Task: estimate the PBE result for trigonal Ti<sub>3</sub>Ta<sub>3</sub>Al<sub>2</sub>C<sub>4</sub> (P-3m1) (-1.6% equibiaxial strain in (11-20)).
Answer: N(E) within ~0.4 eV of E<sub>F</sub> 0.289 states/eV per atom, strain energy 9.445 meV per atom and average in-plane stress (σ<sub>xx</sub> + σ<sub>yy</sub>)/2 (tensile > 0) -6.986 GPa

Q: What does PW91 give for a sheet of lanthanum diiodide (LaI<sub>2</sub>) (in-plane ε<sub>xx</sub> = ε<sub>yy</sub> = +0.8%)?
A: The N(E) within ~0.2 eV of E<sub>F</sub> is 0.431 states/eV per atom, the strain energy is 1.618 meV per atom and the average in-plane stress (tensile positive) is 0.468 N/m.

Task: estimate the r²SCAN+SOC result for hexagonal ordered Ta<sub>0.5</sub>Nb<sub>0.5</sub>C (P-6m2) (-0.8% equibiaxial strain in (0001)).
Answer: N(E) within ~0.2 eV of E<sub>F</sub> 0.769 states/eV per atom, mean Fermi velocity ⟨v<sub>F</sub>⟩ 3.468 10⁵ m/s, strain energy 3.035 meV per atom and average in-plane stress (σ<sub>xx</sub> + σ<sub>yy</sub>)/2 (tensile > 0) -5.329 GPa

Task: estimate the PBE result for kappa-aluminum oxide (remark: doubtful).
Answer: harmonic mean of the directional hole effective masses 5.031 m0

Q: What does HSE06@PBE give for CdZnTe2 (P3m1) (+1% biaxial strain in the (0001) plane)?
A: The calculated E<sub>gap</sub> is 1.44 eV.

Q: What does PBEsol give for L12 TaCo<sub>3</sub> (Pm-3m)?
A: The incompressibility is 274 GPa.

Task: estimate the PBEsol result for cubic Ti<sub>2</sub>MnOs (Fm-3m).
Answer: net magnetic moment μ 0.12 Bohr magnetons per atom

Q: What does SevenNet-l3i5+D3(BJ) (machine-learned potential) give for 4H-SiC (P63mc) (started as P63mc (form 1))?
A: The volume is 10.3 Å^3/atom.
As measured, SiC (R3m) has a volume of 10.35 Å³/atom (diffraction).

Task: estimate the PET-MAD-S 1.6 (machine-learned potential) result for TiPd (R-3m).
Answer: enthalpy of formation -0.36 eV/atom

Q: What does revPBE give for tetragonal Pb<sub>2</sub>ZrNbO<sub>6</sub> (P4mm)?
A: The N(E) within ~0.2 eV of E<sub>F</sub> is 0.267 states/eV per atom.

Task: estimate the SevenNet-0 (machine-learned potential) result for HfZrGe2O8 (C222).
Answer: enthalpy of formation -2.46 eV/atom

Q: What does PET-OMat-S (machine-learned potential) give for low quartz (silicon dioxide)?
A: The volume is 13.3 Å^3/atom.
Experimentally, it has a volume of 12.57 Å³/atom (diffraction).

Task: estimate the PBEsol result for orthorhombic VOSe (Cmmm) (uniaxial [100] strain of -3.6%).
Answer: net magnetic moment μ 0.34 Bohr magnetons per atom

Task: estimate the PBEsol result for orthorhombic Zn<sub>3</sub>Se<sub>2</sub>S (Cmc2<sub>1</sub>).
Answer: calculated E<sub>gap</sub> 1.55 eV

Task: estimate the PBE+D3(BJ) result for cubic AgCu<sub>2</sub>Sn (Fm-3m) (+1.5% equibiaxial strain in (111)).
Answer: N(E) within ~0.2 eV of E<sub>F</sub> 0.233 states/eV per atom and mean Fermi velocity ⟨v<sub>F</sub>⟩ 11.33 10⁵ m/s

Task: estimate the PBEsol result for a sheet of SnZnSSe (-2% uniaxial strain in its plane, at right angles to a shortest lattice vector) (remark: doubtful).
Answer: ionisation energy 4.85 eV

Q: What does MACE-MPA-0 (machine-learned potential) give for Sr2NbZrO6 (P4/mmm)?
A: The incompressibility is 159 GPa.

Q: What does r2SCAN give for β-dipotassium carbonate (remark: doubtful)?
A: The harmonic mean of the directional hole effective masses is 4.107 m0.

Task: estimate the PBE result for hexagonal TiZn<sub>2</sub> (P6<sub>3</sub>/mmc) (uniaxial [11-20] strain of -1.5%).
Answer: volume 15.1 Å^3/atom
Experiment gives unstrained TiZn2 (P63/mmc) a volume of 15.19 Å³/atom (diffraction).

Task: estimate the HSE06@PBE result for Zn4GeS6 (Cc) (on the lattice of Zn4SiS6).
Answer: calculated E<sub>gap</sub> 2.31 eV

Q: What does PET-OMAD-S (machine-learned potential) give for cubic Li<sub>3</sub>Cd (Fm-3m)?
A: The volume is 17.7 Å^3/atom.

Task: estimate the MACE-MPA-0 (machine-learned potential) result for tetragonal ScSi<sub>2</sub>NbO<sub>8</sub> (I-4m2).
Answer: volume 10.8 Å^3/atom

Task: estimate the r²SCANh result for SnS2 (Pa-3).
Answer: calculated E<sub>gap</sub> 0.20 eV
In experiments on SnS2 (P-3m1), the band gap is 2.28 eV (single crystal, 300 K, indirect, XPS and IPES).

Q: What does PBE give for LaNi3In2 (P-62m)?
A: The enthalpy of formation is -0.32 eV/atom.